BaTm2ZnO5 (Pnma): calculated and measured properties

Volume: measured: 13.57 Å³/atom (diffraction); 13.57 Å³/atom (diffraction) | calculated: r²SCAN+D4 13.19 Å³/atom; PBE 13.67 Å³/atom; r²SCAN0 13.11 Å³/atom; BLYP 14.18 Å³/atom; r²SCANh 13.21 Å³/atom; PBEsol 13.07 Å³/atom; PBE0 13.3 Å³/atom; LDA 12.65 Å³/atom; r²SCAN 13.28 Å³/atom; HSE06 13.3 Å³/atom; r²SCAN+rVV10 13.13 Å³/atom; r²SCAN+D3 13.15 Å³/atom; HSE06+D3 12.91 Å³/atom; HSEsol 12.92 Å³/atom
Static dielectric constant: measured: 16.1 (at 9.9 GHz) | calculated: HSE06+D3 17; PBE 21.9; LDA 18; HSE06 19; revPBE 24; r²SCAN+D4 17.8; RPBE 24.9; r²SCAN0 16.7; r²SCAN 18.1; PBE0 18.8; r²SCAN+D3 17.5; B3LYP 20.5; PBEsol 19.5; r²SCAN+rVV10 17.2